DFT results

Compound; Symmetry; Case; Method; Remark; Result; measured
alpha-beryllium sulfate; -; -; PET-OMAD-S (machine-learned potential); -; volume 11.9 Å³ per atom; volume 11.59 Å³/atom (diffraction)
gamma titanium aluminide; -; biaxially strained by -1.5% in the (001) plane; optB88-vdW; doubtful; energy relative to the unstrained cell 3.783 meV/atom; -
A15 Nb3Si; -; -; GGA-PBEsol; -; volume 16.2 Å³ per atom; Nb3Si (Pm-3m): volume 18.79 Å³/atom (diffraction)
rock-salt sodium fluoride; -; -; mBJ; -; calculated band gap 11.07 eV; band gap 11.6 eV (NaCl structure)
LiIrAl2; Fm-3m; -; PET-OMAD-S (machine-learned potential); -; bulk modulus 131 GPa; -
sodium zinc antimonide; P4/nmm; biaxially strained by +2% in the (001) plane; GGA-PBEsol; -; "resistivity times mean free path, ρλ (along c) 298.7 10⁻¹⁶ Ω m²; energy relative to the unstrained cell 4.232 meV/atom; mean in-plane stress, positive in tension 1.297 GPa"; -
rhombohedral Al4C3; R-3m; -2.4% biaxial strain in the (0001) plane, other dimensions held; GGA-PBEsol; -; "energy relative to the unstrained cell 19.93 meV/atom; mean in-plane stress, positive in tension -12.21 GPa"; -
ε-hafnium dihydride; I4/mmm; -; DFT-LDA; -; volume 8.3 Å³ per atom; volume 8.79 Å³/atom (diffraction)
indium phosphide; -; under 3 GPa pressure; vdW-DF-cx; -; calculated smallest direct gap 0.831 eV; InP (cubic (-43m), F-43m) at ambient pressure: band gap 1.35 eV
In2AlPAs2; I-4m2; on the lattice of In2GaPAs2; GGA-PBEsol; -; "mean distance to the nearest neighbour 2.511 Å; mean distance from the Al site to its 4 nearest neighbours 2.476 Å"; -
barium strontium chloride Ba3SrCl8; Pm-3m; -; HSE06@PBE; -; calculated band gap 6.42 eV; -
indium aluminum nitride InAlN2; R-3m; in the ScAlN2 lattice; GGA-PBEsol; -; bulk modulus 284 GPa; -
potassium niobium oxide KNbO2; P63/mmc; -; DFT-LDA; -; elastic Debye temperature 623.6 K; -
M'-yttrium tantalate; -; -; mBJ; -; hole mass (harmonic mean over directions) 2.250 m_e; -
indium nitride; -; -; MACE-MPA-0 (machine-learned potential); -; volume 16.2 Å³ per atom; volume 15.39 Å³/atom (diffraction)
cadmium zinc sulfide CdZn2S3; I-4m2; -; PET-OMAD-S (machine-learned potential); -; "shear modulus (Hill average) 26.94 GPa; Young's modulus (Hill average) 71.60 GPa; elastic constant C11 112.9 GPa; elastic constant C12 35.34 GPa; elastic constant C13 59.27 GPa; elastic constant C33 94.55 GPa"; -
L12 TiPt3; -; -; PET-OMat-S (machine-learned potential); -; lowest optical phonon at the zone centre (negative if imaginary) 100.9 cm⁻¹; -
WSiC2; R3m; -; PET-OMAD-S (machine-learned potential); -; "shear modulus (Hill average) 81.84 GPa; Young's modulus (Hill average) 219.3 GPa; elastic constant C11 350.3 GPa; elastic constant C12 145.0 GPa; elastic constant C13 157.2 GPa; elastic constant C33 448.1 GPa"; -
zinc-blende boron arsenide; -; biaxially strained by -1.6% in the (111) plane; PET-OMat-S (machine-learned potential); -; volume 13.6 Å³ per atom; unstrained BAs (F-43m): volume 13.63 Å³/atom (diffraction)
SiSn; P3m1; -; PET-OMAD-S (machine-learned potential); -; volume 26.9 Å³ per atom; -
Ti-W compound TiW3; Cmmm; -; r²SCAN; -; calculated band gap 0.00 eV; -
potassium sodium oxide KNa3O2; Pn-3m; -; PET-OMAD-S (machine-learned potential); -; bulk modulus 43 GPa; -
rock-salt HfN; Fm-3m; -; GGA-PBEsol; without LO-TO splitting; highest zone-center phonon frequency 511 cm⁻¹; -
scandium indium nitride ScInN2; P3m1; -; GGA-PBE; -; static dielectric constant 13.3; -
cesium hexachloroplumbate(IV); Fm-3m; biaxially strained by +2.4% in the (001) plane; GGA-PBEsol; -; calculated band gap 1.33 eV; -
Ta-Ag-Cu-Al compound TaAgCuAl; P4mm; -; GGA-PBE; -; volume 15.6 Å³ per atom; -
AlBAs2; R3m; -; GGA-PBEsol; -; "hole mass (harmonic mean over directions) 0.219 m_e; shear modulus (Hill average) 59.43 GPa; Young's modulus (Hill average) 146.2 GPa; elastic constant C11 165.6 GPa; elastic constant C12 42.40 GPa"; -
rock-salt SrSe; Fm-3m; -; GGA-PBEsol; -; bulk modulus 45 GPa; bulk modulus 45 GPa (powder, high-pressure X-ray diffraction)
MgCu2-type LuAl2; -; -; DFT-LDA; -; density of states within about 0.2 eV of the Fermi level 0.625 states/eV per atom; -
Ga3Sb2As; I-4m2; -; GGA-PBEsol; -; bulk modulus 56 GPa; -
indium aluminum phosphide In2AlP3; I-4m2; -; GGA-PBEsol; -; "shear modulus (Hill average) 35.90 GPa; Young's modulus (Hill average) 92.53 GPa; elastic constant C11 129.6 GPa; elastic constant C12 33.77 GPa; elastic constant C13 57.18 GPa"; -
spinel zinc gallate; Fd-3m; -; GGA-PBEsol; -; calculated band gap 2.48 eV; -